DFT results

Q: What does DFT-LDA give for orthorhombic Mo₂ReSe₈W (Pmm2) (at the lattice parameters of WMo₂ReS₈)?
A: The density of states within about 0.4 eV of the Fermi energy is 0.225 states/eV per atom.

Task: estimate the GFN1-xTB (tight binding) result for Ga2AlP3 (I-4m2) (-2.4% biaxial strain in the (001) plane, other dimensions held).
Answer: strain energy 13.01 meV atom⁻¹ and mean biaxial stress (tension positive) -4.158 GPa

Q: What does DFT-LDA give for PbSi5C3Ge3 (P3m1) (at 8 GPa) (remark: doubtful)?
A: The density of states within about 0.4 eV of the Fermi energy is 0.270 states/eV per atom.

Task: estimate the PET-OMat-S (machine-learned potential) result for Nb$_3$TaAs$_2$P$_2$ (Cm) (under biaxial strain of -2% in the (001) plane).
Answer: V/N 16.6 Å³/atom

Task: estimate the BLYP result for Al$_3$Cu$_3$Ni$_2$ (P4mm) (at p = 10 GPa).
Answer: density of states within about 0.2 eV of the Fermi energy 0.369 states/eV per atom

Q: What does DFT-LDA give for Na2HgO2 (I4/mmm) (+3.6% shear strain between [100] and [001])?
A: The calculated band-gap energy is 1.59 eV.

Q: What does DFT-LDA give for Be4Se3S (P-43m) (-1% biaxial strain in the (111) plane) (remark: doubtful)?
A: The softest optical mode frequency at q = 0 (negative if unstable) is 140.1 cm-1.

Q: What does r2SCAN meta-GGA give for CuSn3 (C2/m) (remark: doubtful: it includes the strain energy of another functional's geometry)?
A: The formation energy is 0.22 eV/atom.

Task: estimate the PW91 result for Li$_2$SbNbO$_6$ (R$\bar{3}$) (remark: doubtful: it includes the strain energy of another functional's geometry).
Answer: formation energy -2.10 eV/atom

Q: What does DFT (PBE) give for AlGaN2 (P3m1)?
A: The bulk modulus K is 183 GPa.

Q: What does DFT-LDA give for BaGe (Cmcm) (remark: doubtful)?
A: The average electron speed at the Fermi level is 3.421 10⁵ m/s.

Task: estimate the DFT (PBE) result for Cs2Au2Br5I (Fmm2).
Answer: formation energy -0.97 eV/atom

Task: estimate the PBE+D3(BJ) result for MoNbS$_4$ (P$\bar{6}$m2) (uniaxially strained by -0.5% along [1$\bar{1}$00]).
Answer: calculated band-gap energy 0.00 eV

Q: What does DFT-LDA give for MoGeSi (I4mm) (under biaxial strain of +1.2% in the (110) plane)?
A: The density of states within about 0.2 eV of the Fermi energy is 0.157 states/eV per atom and the average electron speed at the Fermi level is 4.226 10⁵ m/s.

Task: estimate the GFN1-xTB (tight binding) result for a freestanding sheet of PtSe$_2$ (biaxially strained in plane by +0.75%).
Answer: strain energy 1.029 meV atom⁻¹ and mean in-plane 2D stress (positive = tensile) 0.532 N/m

Task: estimate the DFT (PBEsol) result for thortveitite (Sc$_2$Si$_2$O$_7$) (C2/m) (under biaxial strain of +2% in the (001) plane).
Answer: harmonic average of the effective mass of holes over crystal directions 1.984 m₀

Task: estimate the DFT (PBEsol) result for CoVGe (P6$_3$/mmc) (with the lattice vectors of MnCoGe).
Answer: density of states within about 0.2 eV of the Fermi energy 0.993 states/eV per atom and maximum spin magnetic moment on a single atom 0.000 Bohr magnetons

Q: What does HSEsol give for ScInO2Se (P2/m) (remark: doubtful: the step to a band edge, which was taken from another method's bands, may not hold here)?
A: The calculated band-gap energy is 0.00 eV.

Task: estimate the DFT (PBEsol) result for TiSnSrBaO$_6$ (F$\bar{4}$3m) (at p = 5 GPa).
Answer: calculated minimum direct band gap 3.246 eV

Experiment gives CdTe (F-43m) a highest zone-centre phonon of 141 cm⁻¹ (Raman scattering).
Q: What does DFT-LDA give for wurtzite CdTe (P63mc) (remark: without LO-TO splitting)?
A: The highest-frequency Γ mode without LO–TO splitting is 153 cm-1.

Task: estimate the HSE06+D3(BJ) result for GeSiO4 (C2221).
Answer: calculated band-gap energy 6.31 eV

Task: estimate the DFT (PBEsol) result for PbSrHf2O6 (Fm-3m).
Answer: formation energy -2.95 eV/atom

Q: What does DFT (PBE) give for L12 GaPt$_3$ (+4.5% [001] uniaxial strain, lateral dimensions fixed) (remark: doubtful)?
A: The strain energy is 26.35 meV atom⁻¹.

Q: What does DFT (PBEsol) give for HfTa2TiSi4 (Pmmm) (at 10 GPa)?
A: The calculated band-gap energy is 0.00 eV.